{"compound": "TeSe2", "space_group": "C2, #5", "method": "r2SCAN+rVV10", "r2SCAN-BTE κ_l ∥ a at 300 K [W/m·K]": 1.11, "κ_L along b at 300 K (r2SCAN, phonon BTE) [W/m·K]": 1.57, "κ_L along c at 300 K (r2SCAN-BTE) [W/m·K]": 3.66, "κ-weighted median phonon MFP (r2SCAN, BTE, 300 K) [nm]": 16.9, "average lattice thermal conductivity κ_L at 300 K without isotope scattering (Boltzmann transport equation, r2SCAN) [W/m·K]": 2.14, "τ_4ph⁻¹/τ_tot⁻¹ for heat-carrying modes (r2SCAN-BTE, T = 300 K) [%]": 7.9}
{"compound": "potassium tin antimonide KSnSb", "space_group": "P6_3mc, #186", "method": "r2SCAN+rVV10", "r2SCAN-BTE κ_l ∥ a at 300 K [W/m·K]": 2.73, "κ_L along b at 300 K (r2SCAN, phonon BTE) [W/m·K]": 2.73, "κ_L along c at 300 K (r2SCAN-BTE) [W/m·K]": 1.61, "κ-weighted median phonon MFP (r2SCAN, BTE, 300 K) [nm]": 34.0, "average lattice thermal conductivity κ_L at 300 K without isotope scattering (Boltzmann transport equation, r2SCAN) [W/m·K]": 2.38, "τ_4ph⁻¹/τ_tot⁻¹ for heat-carrying modes (r2SCAN-BTE, T = 300 K) [%]": 17.3}
{"compound": "cobalt aluminum oxide Co3AlO6", "space_group": "I4_1/amd, #141", "method": "r2SCAN meta-GGA", "r2SCAN-BTE κ_l ∥ a at 300 K [W/m·K]": 67.53, "κ_L along b at 300 K (r2SCAN, phonon BTE) [W/m·K]": 67.53, "κ_L along c at 300 K (r2SCAN-BTE) [W/m·K]": 48.19, "κ-weighted median phonon MFP (r2SCAN, BTE, 300 K) [nm]": 294.3, "average lattice thermal conductivity κ_L at 300 K without isotope scattering (Boltzmann transport equation, r2SCAN) [W/m·K]": 61.14, "τ_4ph⁻¹/τ_tot⁻¹ for heat-carrying modes (r2SCAN-BTE, T = 300 K) [%]": 1.3}
{"compound": "HfWRe2N6", "space_group": "C2221", "method": "r2SCAN meta-GGA", "r2SCAN-BTE κ_l ∥ a at 300 K [W/m·K]": 48.24, "κ_L along b at 300 K (r2SCAN, phonon BTE) [W/m·K]": 43.90, "κ_L along c at 300 K (r2SCAN-BTE) [W/m·K]": 8.96, "κ-weighted median phonon MFP (r2SCAN, BTE, 300 K) [nm]": 72.7, "average lattice thermal conductivity κ_L at 300 K without isotope scattering (Boltzmann transport equation, r2SCAN) [W/m·K]": 35.35, "τ_4ph⁻¹/τ_tot⁻¹ for heat-carrying modes (r2SCAN-BTE, T = 300 K) [%]": 3.7}
{"compound": "SnHg2SiP4", "space_group": "I-4, #82", "method": "r2SCAN meta-GGA", "r2SCAN-BTE κ_l ∥ a at 300 K [W/m·K]": 1.99, "κ_L along b at 300 K (r2SCAN, phonon BTE) [W/m·K]": 1.99, "κ_L along c at 300 K (r2SCAN-BTE) [W/m·K]": 1.70, "κ-weighted median phonon MFP (r2SCAN, BTE, 300 K) [nm]": 79.3, "average lattice thermal conductivity κ_L at 300 K without isotope scattering (Boltzmann transport equation, r2SCAN) [W/m·K]": 1.92, "τ_4ph⁻¹/τ_tot⁻¹ for heat-carrying modes (r2SCAN-BTE, T = 300 K) [%]": 28.7}
{"compound": "TiSi2O6", "space_group": "C2/c", "method": "r2SCAN meta-GGA", "r2SCAN-BTE κ_l ∥ a at 300 K [W/m·K]": 9.00, "κ_L along b at 300 K (r2SCAN, phonon BTE) [W/m·K]": 9.04, "κ_L along c at 300 K (r2SCAN-BTE) [W/m·K]": 13.99, "κ-weighted median phonon MFP (r2SCAN, BTE, 300 K) [nm]": 33.0, "average lattice thermal conductivity κ_L at 300 K without isotope scattering (Boltzmann transport equation, r2SCAN) [W/m·K]": 10.72, "τ_4ph⁻¹/τ_tot⁻¹ for heat-carrying modes (r2SCAN-BTE, T = 300 K) [%]": 11.3}
{"compound": "gallium tantalum oxide GaTaO4", "space_group": "Pnc2, #30", "method": "r2SCAN meta-GGA", "r2SCAN-BTE κ_l ∥ a at 300 K [W/m·K]": 7.45, "κ_L along b at 300 K (r2SCAN, phonon BTE) [W/m·K]": 7.59, "κ_L along c at 300 K (r2SCAN-BTE) [W/m·K]": 5.06, "κ-weighted median phonon MFP (r2SCAN, BTE, 300 K) [nm]": 40.4, "average lattice thermal conductivity κ_L at 300 K without isotope scattering (Boltzmann transport equation, r2SCAN) [W/m·K]": 6.72, "τ_4ph⁻¹/τ_tot⁻¹ for heat-carrying modes (r2SCAN-BTE, T = 300 K) [%]": 5.0}
{"compound": "strontium zinc oxide SrZnO2", "space_group": "Pnma, #62", "method": "r2SCAN meta-GGA", "r2SCAN-BTE κ_l ∥ a at 300 K [W/m·K]": 5.28, "κ_L along b at 300 K (r2SCAN, phonon BTE) [W/m·K]": 6.47, "κ_L along c at 300 K (r2SCAN-BTE) [W/m·K]": 3.90, "κ-weighted median phonon MFP (r2SCAN, BTE, 300 K) [nm]": 24.9, "average lattice thermal conductivity κ_L at 300 K without isotope scattering (Boltzmann transport equation, r2SCAN) [W/m·K]": 5.27, "τ_4ph⁻¹/τ_tot⁻¹ for heat-carrying modes (r2SCAN-BTE, T = 300 K) [%]": 5.8}
{"compound": "hafnon (HfSiO4)", "method": "r2SCAN meta-GGA", "r2SCAN-BTE κ_l ∥ a at 300 K [W/m·K]": 19.36, "κ_L along b at 300 K (r2SCAN, phonon BTE) [W/m·K]": 19.36, "κ_L along c at 300 K (r2SCAN-BTE) [W/m·K]": 22.27, "κ-weighted median phonon MFP (r2SCAN, BTE, 300 K) [nm]": 88.7, "average lattice thermal conductivity κ_L at 300 K without isotope scattering (Boltzmann transport equation, r2SCAN) [W/m·K]": 20.47, "τ_4ph⁻¹/τ_tot⁻¹ for heat-carrying modes (r2SCAN-BTE, T = 300 K) [%]": 3.0, "experimental value": "thermal conductivity = 11 W/(m K) (polycrystal, 295 K)"}
{"compound": "InGa3S4", "space_group": "P3m1", "method": "r2SCAN+rVV10", "r2SCAN-BTE κ_l ∥ a at 300 K [W/m·K]": 26.19, "κ_L along b at 300 K (r2SCAN, phonon BTE) [W/m·K]": 26.19, "κ_L along c at 300 K (r2SCAN-BTE) [W/m·K]": 1.27, "κ-weighted median phonon MFP (r2SCAN, BTE, 300 K) [nm]": 96.1, "average lattice thermal conductivity κ_L at 300 K without isotope scattering (Boltzmann transport equation, r2SCAN) [W/m·K]": 18.73, "τ_4ph⁻¹/τ_tot⁻¹ for heat-carrying modes (r2SCAN-BTE, T = 300 K) [%]": 12.0}
{"compound": "zinc-blende BeS", "space_group": "F-43m, #216", "method": "r2SCAN meta-GGA", "r2SCAN-BTE κ_l ∥ a at 300 K [W/m·K]": 149.90, "κ_L along b at 300 K (r2SCAN, phonon BTE) [W/m·K]": 149.90, "κ_L along c at 300 K (r2SCAN-BTE) [W/m·K]": 149.90, "κ-weighted median phonon MFP (r2SCAN, BTE, 300 K) [nm]": 153.3, "average lattice thermal conductivity κ_L at 300 K without isotope scattering (Boltzmann transport equation, r2SCAN) [W/m·K]": 162.52, "τ_4ph⁻¹/τ_tot⁻¹ for heat-carrying modes (r2SCAN-BTE, T = 300 K) [%]": 5.1}
{"compound": "beta-Ga2Se3", "space_group": "Cc", "method": "r2SCAN meta-GGA", "r2SCAN-BTE κ_l ∥ a at 300 K [W/m·K]": 5.64, "κ_L along b at 300 K (r2SCAN, phonon BTE) [W/m·K]": 4.43, "κ_L along c at 300 K (r2SCAN-BTE) [W/m·K]": 6.16, "κ-weighted median phonon MFP (r2SCAN, BTE, 300 K) [nm]": 82.2, "average lattice thermal conductivity κ_L at 300 K without isotope scattering (Boltzmann transport equation, r2SCAN) [W/m·K]": 5.37, "τ_4ph⁻¹/τ_tot⁻¹ for heat-carrying modes (r2SCAN-BTE, T = 300 K) [%]": 9.8, "experimental value": "Ga2Se3 (sphalerite, F-43m): thermal conductivity = 0.51 W/(m K) (300 K, lattice part)"}
{"compound": "gallium telluride Ga2Te3", "space_group": "Cc, #9", "method": "r2SCAN+rVV10", "r2SCAN-BTE κ_l ∥ a at 300 K [W/m·K]": 3.53, "κ_L along b at 300 K (r2SCAN, phonon BTE) [W/m·K]": 2.60, "κ_L along c at 300 K (r2SCAN-BTE) [W/m·K]": 3.71, "κ-weighted median phonon MFP (r2SCAN, BTE, 300 K) [nm]": 67.1, "average lattice thermal conductivity κ_L at 300 K without isotope scattering (Boltzmann transport equation, r2SCAN) [W/m·K]": 3.30, "τ_4ph⁻¹/τ_tot⁻¹ for heat-carrying modes (r2SCAN-BTE, T = 300 K) [%]": 11.3, "experimental value": "Ga2Te3 (defect zinc-blende, F-43m): thermal conductivity = 0.5 W/(m K) (polycrystal, approximate, sintered pellet with in-plane vacancies, nearly temperature independent); Ga2Te3 (α, F-43m): thermal conductivity = 0.47 W/(m K) (300 K)"}
{"compound": "Ca5Sb2Te2", "space_group": "Cmce, #64", "method": "r2SCAN+rVV10", "r2SCAN-BTE κ_l ∥ a at 300 K [W/m·K]": 1.18, "κ_L along b at 300 K (r2SCAN, phonon BTE) [W/m·K]": 0.95, "κ_L along c at 300 K (r2SCAN-BTE) [W/m·K]": 1.13, "κ-weighted median phonon MFP (r2SCAN, BTE, 300 K) [nm]": 16.6, "average lattice thermal conductivity κ_L at 300 K without isotope scattering (Boltzmann transport equation, r2SCAN) [W/m·K]": 1.10, "τ_4ph⁻¹/τ_tot⁻¹ for heat-carrying modes (r2SCAN-BTE, T = 300 K) [%]": 9.0}
{"compound": "Sn2PbGeTe4", "space_group": "Pm, #6", "method": "r2SCAN+rVV10", "r2SCAN-BTE κ_l ∥ a at 300 K [W/m·K]": 0.45, "κ_L along b at 300 K (r2SCAN, phonon BTE) [W/m·K]": 1.56, "κ_L along c at 300 K (r2SCAN-BTE) [W/m·K]": 1.03, "κ-weighted median phonon MFP (r2SCAN, BTE, 300 K) [nm]": 8.0, "average lattice thermal conductivity κ_L at 300 K without isotope scattering (Boltzmann transport equation, r2SCAN) [W/m·K]": 1.03, "τ_4ph⁻¹/τ_tot⁻¹ for heat-carrying modes (r2SCAN-BTE, T = 300 K) [%]": 17.5}
{"compound": "ordered BeTe0.6Se0.4", "space_group": "I-4m2, #119", "method": "r2SCAN meta-GGA", "r2SCAN-BTE κ_l ∥ a at 300 K [W/m·K]": 41.85, "κ_L along b at 300 K (r2SCAN, phonon BTE) [W/m·K]": 41.85, "κ_L along c at 300 K (r2SCAN-BTE) [W/m·K]": 22.37, "κ-weighted median phonon MFP (r2SCAN, BTE, 300 K) [nm]": 116.9, "average lattice thermal conductivity κ_L at 300 K without isotope scattering (Boltzmann transport equation, r2SCAN) [W/m·K]": 48.12, "τ_4ph⁻¹/τ_tot⁻¹ for heat-carrying modes (r2SCAN-BTE, T = 300 K) [%]": 6.2}
{"compound": "BeSiSb2", "space_group": "I-42d", "method": "r2SCAN+rVV10", "r2SCAN-BTE κ_l ∥ a at 300 K [W/m·K]": 82.12, "κ_L along b at 300 K (r2SCAN, phonon BTE) [W/m·K]": 82.12, "κ_L along c at 300 K (r2SCAN-BTE) [W/m·K]": 76.96, "κ-weighted median phonon MFP (r2SCAN, BTE, 300 K) [nm]": 310.9, "average lattice thermal conductivity κ_L at 300 K without isotope scattering (Boltzmann transport equation, r2SCAN) [W/m·K]": 89.71, "τ_4ph⁻¹/τ_tot⁻¹ for heat-carrying modes (r2SCAN-BTE, T = 300 K) [%]": 18.4}
{"compound": "zinc platinum tin oxide Zn2Pt2SnO8", "space_group": "Cmc2_1, #36", "method": "r2SCAN meta-GGA", "r2SCAN-BTE κ_l ∥ a at 300 K [W/m·K]": 14.86, "κ_L along b at 300 K (r2SCAN, phonon BTE) [W/m·K]": 11.97, "κ_L along c at 300 K (r2SCAN-BTE) [W/m·K]": 5.20, "κ-weighted median phonon MFP (r2SCAN, BTE, 300 K) [nm]": 80.9, "average lattice thermal conductivity κ_L at 300 K without isotope scattering (Boltzmann transport equation, r2SCAN) [W/m·K]": 10.82, "τ_4ph⁻¹/τ_tot⁻¹ for heat-carrying modes (r2SCAN-BTE, T = 300 K) [%]": 7.2}
{"compound": "chromium rhodium oxide CrRh3O6", "space_group": "Pc, #7", "method": "r2SCAN meta-GGA", "remark": "without scattering by spins", "r2SCAN-BTE κ_l ∥ a at 300 K [W/m·K]": 41.81, "κ_L along b at 300 K (r2SCAN, phonon BTE) [W/m·K]": 40.88, "κ_L along c at 300 K (r2SCAN-BTE) [W/m·K]": 34.97, "average lattice thermal conductivity κ_L at 300 K without isotope scattering (Boltzmann transport equation, r2SCAN) [W/m·K]": 39.30, "maximum directional lattice thermal conductivity at 300 K from the Boltzmann transport equation with r2SCAN [W/m·K]": 41.83}
{"compound": "B-Nb2O5", "method": "r2SCAN meta-GGA", "r2SCAN-BTE κ_l ∥ a at 300 K [W/m·K]": 6.76, "κ_L along b at 300 K (r2SCAN, phonon BTE) [W/m·K]": 7.35, "κ_L along c at 300 K (r2SCAN-BTE) [W/m·K]": 7.67, "κ-weighted median phonon MFP (r2SCAN, BTE, 300 K) [nm]": 31.0, "average lattice thermal conductivity κ_L at 300 K without isotope scattering (Boltzmann transport equation, r2SCAN) [W/m·K]": 7.06, "τ_4ph⁻¹/τ_tot⁻¹ for heat-carrying modes (r2SCAN-BTE, T = 300 K) [%]": 5.0, "experimental value": "Nb2O5 (amorphous): thermal conductivity = 1 W/(m K) (film, 298 K, before heating, picosecond thermoreflectance), thermal conductivity = 1.1 W/(m K) (film, 298 K, after heating to 500 C, picosecond thermoreflectance)"}
{"compound": "gallium arsenide GaAs", "method": "r2SCAN meta-GGA", "r2SCAN-BTE κ_l ∥ a at 300 K [W/m·K]": 44.31, "κ_L along b at 300 K (r2SCAN, phonon BTE) [W/m·K]": 44.31, "κ_L along c at 300 K (r2SCAN-BTE) [W/m·K]": 44.31, "κ-weighted median phonon MFP (r2SCAN, BTE, 300 K) [nm]": 180.4, "average lattice thermal conductivity κ_L at 300 K without isotope scattering (Boltzmann transport equation, r2SCAN) [W/m·K]": 45.36, "τ_4ph⁻¹/τ_tot⁻¹ for heat-carrying modes (r2SCAN-BTE, T = 300 K) [%]": 10.3, "experimental value": "thermal conductivity = 46 W/(m K) (typical value), thermal conductivity = 0.46 W/(cm K) (300 K)"}
{"compound": "YScO3", "space_group": "Ibca", "method": "r2SCAN meta-GGA", "r2SCAN-BTE κ_l ∥ a at 300 K [W/m·K]": 7.70, "κ_L along b at 300 K (r2SCAN, phonon BTE) [W/m·K]": 7.70, "κ_L along c at 300 K (r2SCAN-BTE) [W/m·K]": 6.92, "κ-weighted median phonon MFP (r2SCAN, BTE, 300 K) [nm]": 56.9, "average lattice thermal conductivity κ_L at 300 K without isotope scattering (Boltzmann transport equation, r2SCAN) [W/m·K]": 7.44, "τ_4ph⁻¹/τ_tot⁻¹ for heat-carrying modes (r2SCAN-BTE, T = 300 K) [%]": 2.0, "experimental value": "YScO3 (cubic sesquioxide, Ia-3): thermal conductivity = 4.1 W/(m K) (single crystal, undoped)"}
{"compound": "corundum-type Ga2O3", "method": "r2SCAN meta-GGA", "r2SCAN-BTE κ_l ∥ a at 300 K [W/m·K]": 14.19, "κ_L along b at 300 K (r2SCAN, phonon BTE) [W/m·K]": 14.19, "κ_L along c at 300 K (r2SCAN-BTE) [W/m·K]": 16.95, "κ-weighted median phonon MFP (r2SCAN, BTE, 300 K) [nm]": 60.8, "average lattice thermal conductivity κ_L at 300 K without isotope scattering (Boltzmann transport equation, r2SCAN) [W/m·K]": 15.23, "4ph share of heat-carrying phonon scattering at T = 300 K in r2SCAN [%]": 5, "experimental value": "Ga2O3 (β, C2/m): thermal conductivity = 21 W/(m K), thermal conductivity = 0.2 W/(cm K)"}
{"compound": "copper magnesium aluminum oxide CuMg30AlO32", "space_group": "P4/mmm, #123", "method": "r2SCAN meta-GGA", "r2SCAN-BTE κ_l ∥ a at 300 K [W/m·K]": 20.41, "κ_L along b at 300 K (r2SCAN, phonon BTE) [W/m·K]": 20.41, "κ_L along c at 300 K (r2SCAN-BTE) [W/m·K]": 20.10, "κ-weighted median phonon MFP (r2SCAN, BTE, 300 K) [nm]": 98.4, "average lattice thermal conductivity κ_L at 300 K without isotope scattering (Boltzmann transport equation, r2SCAN) [W/m·K]": 21.00, "τ_4ph⁻¹/τ_tot⁻¹ for heat-carrying modes (r2SCAN-BTE, T = 300 K) [%]": 6.7}